First-principles data

Formula & Symmetry & Functional & Volume [Å³/atom] & experiment \\
\hline
tetragonal intermetallic ScAu$_2$Ga & P4/mmm, no. 123 & r2SCAN & 18.3 & - \\
SnGa2ZnCaBaO8 & Pc, No. 7 & r2SCAN & 14.6 & - \\
orthorhombic intermetallic CsKAu$_2$ & Pmmn, no. 59 & r2SCAN+rVV10 & 34.5 & - \\
orthorhombic NiPtSiP$_2$Se & Pca2$_1$, no. 29 & r2SCAN+rVV10 & 15.4 & - \\
GdLuScH3O3 & Imm2 & HSE06 & 11.3 & - \\
monoclinic PbFe$_7$Sc$_{15}$InS$_{32}$ & Cm, no. 8 & r2SCAN & 21.1 & - \\
tetragonal lanthanum zirconium nitride La$_4$ZrN$_5$ & I4, no. 79 & r2SCAN & 17.2 & - \\
rhombohedral lead magnesium selenide Pb$_3$MgSe$_4$ & R$\bar{3}$m, no. 166 & r2SCAN+rVV10 & 26.8 & - \\
tetragonal GeSiO$_4$ & I$\bar{4}$, no. 82 & r2SCAN & 15.3 & - \\
Y7Sc4SbN12 & P3m1 & r2SCANh & 13.6 & - \\
Ba8Ti6O19(O2) & Pm & r2SCAN+U+rVV10 & 13.9 & - \\
Li3SiSe4 & P-1 & r2SCAN+rVV10 & 22.9 & - \\
orthorhombic intermetallic TaFeCo & Imma, no. 74 & r2SCAN & 13.1 & - \\
trigonal nickel gallium antimonide Ni$_2$Ga$_2$Sb & P3m1, no. 156 & r2SCAN & 15.4 & - \\
tetragonal copper zinc nickel sulfide CuZn$_2$NiS$_4$ & I$\bar{4}$2m, no. 121 & r2SCAN & 18.4 & - \\
rhombohedral lithium indium iodide LiInI$_3$ & R$\bar{3}$, no. 148 & optB88-vdW & 36.6 & - \\
monoclinic K$_2$SrCu$_2$Ge$_2$Se$_6$ & C2, no. 5 & r2SCAN & 28.4 & - \\
Nb2O5 & Pmmn & r2SCAN & 14.0 & Nb2O5 (C2/c): volume 11.91 Å³/atom (diffraction) \\
monoclinic rhodium platinum germanide Rh$_3$PtGe$_4$ & Pm, no. 6 & revTPSS & 15.1 & - \\
monoclinic Lu$_7$GeNb$_7$WO$_{32}$ & P2, no. 3 & r2SCAN & 11.9 & - \\
hexagonal nickel tin germanide Ni$_3$SnGe$_2$ & P6/mmm, no. 191 & r2SCAN & 14.8 & - \\
monoclinic sodium yttrium bromide NaYBr$_4$ & P2/c, no. 13 & r2SCAN & 32.5 & - \\
cubic intermetallic NdEuNi$_4$ & F$\bar{4}$3m, no. 216 & r2SCAN & 15.7 & - \\
Nd4As3Se & I4/mmm & r2SCAN+rVV10 & 26.9 & - \\
LiSrAlF6 & P-31c & r2SCAN & 12.7 & - \\
LuBi3O6 & I-42m & r2SCAN & 16.6 & - \\
orthorhombic intermetallic CaLa$_3$Ga$_4$ & Pmmn, no. 59 & r2SCAN+rVV10 & 27.1 & - \\
orthorhombic Zn$_2$Ge$_3$O$_8$ & Cmc2$_1$, no. 36 & r2SCAN & 10.1 & Zn2Ge3O8 (P4332): volume 10.65 Å³/atom (diffraction) \\
zinc-blende MgSe & - & HSE06 & 26.4 & - \\
triclinic potassium nickel tin oxide K$_{18}$Ni$_{10}$Sn$_{11}$O$_{40}$ & P1, no. 1 & r2SCAN+U & 13.4 & - \\
orthorhombic intermetallic TiAg$_2$Al$_2$ & Cmmm, no. 65 & r2SCAN & 16.3 & - \\
rhombohedral molybdenum oxide MoO$_3$ & R3, no. 146 & r2SCAN+U & 17.2 & MoO3 (Pnma): volume 12.69 Å³/atom (diffraction) \\